According to PBEsol+SOC, titanium tantalum niobium nitride (TiTa2Nb2N5) in I4/mmm (remark: doubtful: it includes the strain energy of another functional's geometry) has an E_f of -1.28 eV atom⁻¹. According to PBE0, potassium lutetium sulfide in R-3m has a calculated minimum vertical band gap of 5.057 eV. At the PBE level, FeMn2CSn in P4/mmm (+3% uniaxial strain along [100]) shows an electronic DOS in a window of about ±0.2 eV centered on the Fermi energy of 0.869 states/eV per atom, a spin polarization around the Fermi energy of -18.94 %, a largest atomic spin magnetic moment of 1.752 μB, a strain energy per atom of 8.086 meV atom⁻¹ and a σ_uniaxial (tensile > 0) of 7.212 GPa. According to PBE, Ta4Al3Ru in Im-3m has a lowest q = 0 optical phonon frequency ν_opt (minus sign if imaginary) of -105.5 cm⁻¹. At the HSE06@PBE level, Tl2As2SnS6 in P-3 shows a calculated minimum vertical band gap of 1.780 eV. As measured, it has an optical gap of 1.68 eV (at an unstated temperature, by diffuse reflectance). According to PBEsol, the W-Ru-Ir compound WRuIr2 in Pmm2 (under uniaxial strain of +2% in the [001] direction) has an atomic volume of 14.3 Å^3/atom. At the MACE-MPA-0 (machine-learned potential) level, tin zirconium oxide (SnZrO3) in Pm-3m shows a K_0 of 159 GPa. At the PBEsol level, lead(II) metasilicate in Pm-3m shows a K_0 of 219 GPa. In the lab, PbSiO3 (P2/c) shows a bulk modulus of 52 GPa (synchrotron X-ray diffraction in a diamond anvil cell with helium).